Simulation summary

In experiments on CuGaSnSe4 (tetragonal), the band gap is 1.42 eV.
Task: estimate the hybrid DFT (HSE06) result for CuGaSnSe4 (I-4).
Answer: calculated band gap 1.6 eV

Experiment gives AgBiS2 (phase not stated) a band gap of 0.9 eV (reflectivity).
Task: estimate the hybrid DFT (HSE06) result for silver bismuth disulfide (R$\bar{3}$m).
Answer: calculated band gap 1.1 eV

Q: What does hybrid DFT (HSE06) give for CrWTiHf2N5 (Imm2) (remark: doubtful)?
A: The calculated band gap is 0.0 eV.

Task: estimate the WC result for Co$_{3}$Ni intermetallic (P$\bar{6}$m2) ((0001) biaxial strain, ε = +0.5%).
Answer: calculated band gap 0.0 eV

Q: What does M06-HF give for MgSn$_{2}$Se$_{3}$ (magnesium tin selenide) (Immm)?
A: The calculated band gap is 4.1 eV.

Task: estimate the GAM result for LiCuAg$_{3}$Zn$_{4}$ intermetallic (Imm2) (ε$_{biax}$ = +1.5% in the (010) plane, all other strains zero).
Answer: calculated band gap 0.0 eV

Task: estimate the DD-r²SCANH result for Al$_{5}$As$_{3}$Se$_{3}$ (Pmm2) (external pressure of 0.5 GPa).
Answer: calculated band gap 2.3 eV

Q: What does DFT-PBEsol give for RuCo6Ag3 (P3m1)?
A: The calculated band gap is 0.0 eV.

Task: estimate the HSE06+D3 result for C10H6Te2 (P-1).
Answer: calculated band gap 2.8 eV

Q: What does DFT-PBEsol give for a nanosheet of Ti$_{2}$SSe$_{3}$?
A: The calculated band gap is 0.0 eV.

Task: estimate the DFT (r2SCAN) result for SrIr$_{2}$B$_{2}$ (strontium iridium boride) (Fddd) (ε$_{biax}$ = +4.5% in the (001) plane, all other strains zero).
Answer: calculated band gap 0.0 eV

Task: estimate the hybrid DFT (HSE06) result for BaSrRhH$_{5}$ (barium strontium rhodium hydride) (Imm2) (uniaxial [100] strain of -2.4%) (remark: doubtful: the k-points may have missed a band edge, or a crossing of bands).
Answer: calculated band gap 1.0 eV

Q: What does DD-r²SCANH give for R-13 (Cmc2$_{1}$)?
A: The calculated band gap is 12.4 eV.

Q: What does BEEF-vdW give for C$_{6}$H$_{2}$B$_{2}$Cl$_{2}$Se$_{4}$ (P$\bar{1}$) ((001) biaxial strain, ε = -1%)?
A: The calculated band gap is 2.9 eV.

Q: What does DFT (r2SCAN) give for B2 TiAu (external pressure of 5 GPa)?
A: The calculated band gap is 0.0 eV.

Task: estimate the hybrid DFT (HSE06) result for Cd$_{2}$Mg$_{2}$SeTe$_{3}$ (P3m1).
Answer: calculated band gap 2.0 eV

Task: estimate the rSCAN result for B$_{5}$P$_{2}$As$_{2}$Sb (R3m).
Answer: calculated band gap 0.6 eV

Q: What does HSE06+D3(BJ) give for C$_{7}$H$_{10}$O$_{5}$ (P1)?
A: The calculated band gap is 6.6 eV.

Q: What does OFR2 give for Cs$_{2}$TeAt$_{6}$ (I4/mmm)?
A: The calculated band gap is 0.9 eV.

Task: estimate the GW (G0W0@PBEsol) result for CaCdC$_{2}$O$_{6}$ (R$\bar{3}$) (with the lattice vectors of CaMgC$_{2}$O$_{6}$).
Answer: calculated band gap 6.6 eV

Experiment gives N2 (Pa-3) an optical gap of 8.5 eV (film, 6 K, VUV absorption).
Task: estimate the HSE06+D3 result for gamma-nitrogen (N).
Answer: calculated band gap 9.1 eV

Q: What does HSE12 give for PdSBr (C2/m)?
A: The calculated band gap is 1.7 eV.

Task: estimate the DFT-PBEsol result for Ga3AlPAs3 (Pmm2).
Answer: calculated band gap 1.0 eV

Measurements on unstrained Sb2SeTe2 (R-3m) find a band gap of 0.34 eV (296 K, optical transmission).
Q: What does DFT (LDA) give for tetradymite-type Sb$_{2}$SeTe$_{2}$ (R$\bar{3}$m) ((11$\bar{2}$0) biaxial strain, ε = -3%)?
A: The calculated band gap is 0.0 eV.

Measurements on CuGaSeTe (I-42d) find a band gap of 1.5 eV (film, optical transmittance and reflectance).
Q: What does hybrid DFT (HSE06) give for CuGaSeTe (R3m)?
A: The calculated band gap is 0.0 eV.

Task: estimate the DFT-PBEsol result for Li$_{3}$Mg intermetallic (Fm$\bar{3}$m).
Answer: calculated band gap 0.0 eV

Task: estimate the BEEF-vdW result for VWZn intermetallic (P3m1) ((11$\bar{2}$0) biaxial strain, ε = -2%).
Answer: calculated band gap 0.0 eV

Q: What does GW (G0W0@PBEsol) give for Nb$_{2}$MoO$_{8}$ (niobium molybdenum oxide) (Cmm2)?
A: The calculated band gap is 2.7 eV.

Q: What does N12 give for In$_{6}$GaN$_{7}$ (indium gallium nitride) (R3) (uniaxial [1$\bar{1}$00] strain of +1.2%)?
A: The calculated band gap is 0.0 eV.

Q: What does DFT-PBEsol give for V$_{3}$GaO$_{8}$ (vanadium gallium oxide) (Cm) (NM calculation)?
A: The calculated band gap is 0.0 eV.

Q: What does hybrid DFT (HSE06) give for calcium pentafluoroaluminate (Immm)?
A: The calculated band gap is 9.4 eV.

Q: What does hybrid DFT (HSE06) give for Y2ScGaN4 (Pmm2) (on the lattice of Y2ScInN4)?
A: The calculated band gap is 1.7 eV.